DD-r2SCANH predicts that tetragonal MgP2O6 (magnesium metaphosphate) (I-42m) has a difference between the lowest direct and fundamental band gaps (E_dir − Eg) in DD-r2SCANH of 0.08 eV.
Experimentally, Ag2S (monoclinic phase I (distorted anti-PbCl2 type), P21/c) has a band gap of 0.9 eV (synchrotron IR transmission). DFT-HSE06 predicts that rhombohedral Ag2S (silver sulfide) (R-3m) has a calculated band gap Eg of 2.05 eV.
As measured, BeSiN2 (Pna21) has a volume of 8.36 Å³/atom (diffraction). r2SCANh predicts that orthorhombic BeSiN2 (beryllium silicon nitride) (Pmc2_1) has an average volume per atom of 8.2 Å³/atom.
DFT-r2SCAN predicts that tetragonal CrO (chromium(II) oxide) (P4_2/mmc) has a maximum atomic magnetic moment μ_max of 2.77 μB, a magnetic polarization J of 0.00 T and an energy advantage of parallel spin alignment over the best alternative arrangement of -316.7 meV per magnetic atom.
DFT-HSE06 gives orthorhombic Cs-Hg-Sn compound Cs2HgSn (Cmcm) a calculated Eg^dir of 0.69 eV.
DFT-PBE predicts that cubic tantalum osmium silicide Ta4Os7Si6 (Im-3m) has an average volume per atom of 14.8 Å³/atom.
DFT-HSE06 gives orthorhombic cesium sodium palladium hydride CsNaPdH2 (Cmcm) a calculated band gap Eg of 0.83 eV.
DFT-PBE predicts that rhombohedral RbAsF6 (rubidium hexafluoroarsenate) (R-3) has an average volume per atom of 24.4 Å³/atom.
DFT-r2SCAN predicts that Na5TlO4 (Pnc2) has a crystal density of 4.34 g/cm3, a formation energy with respect to competing phases of 26 meV per atom and an energy of cohesion of 3.20 eV atom⁻¹.
Experiment gives Mn2O3 (phase not stated) a density of 4810 kg/m³ and a cohesive energy of 2267.9 kJ/mol (298 K). DFT-r2SCAN gives rhombohedral Mn2O3 (manganese(III) oxide) (R-3) a crystal density of 5.23 g/cm3, a formation energy with respect to competing phases of 4 meV per atom and an energy of cohesion of 5.06 eV atom⁻¹.
DFT-PBE gives NaLaAu2 (Cmcm) a total magnetic moment per atom of 0.00 μ_B/atom.
When RbOH (P21/m) is measured, the density is 3.203 g/cm³ (284 K). r2SCAN+rVV10 gives orthorhombic RbOH (rubidium hydroxide) (Cmc2_1) a crystal density of 3.73 g/cm3, a formation energy with respect to competing phases of -195 meV per atom and an energy of cohesion of 3.46 eV atom⁻¹.
DFT-r2SCAN gives trigonal cerium aluminum silicide CeAlSi2 (P-3m1) a total magnetic moment per atom of 0.25 μ_B/atom.
DFT-r2SCAN gives tetragonal Fe-Ir compound Fe3Ir (P4/mmm) a total magnetic moment per atom of 2.38 μ_B/atom.
DFT-PBE gives orthorhombic holmium iridium boride HoIrB2 (Pnma) an average volume per atom of 12.5 Å³/atom.
DD-r2SCANH with spin-orbit coupling predicts that Cs2KSbBr6 (Fm-3m) has a calculated band gap Eg of 4.70 eV.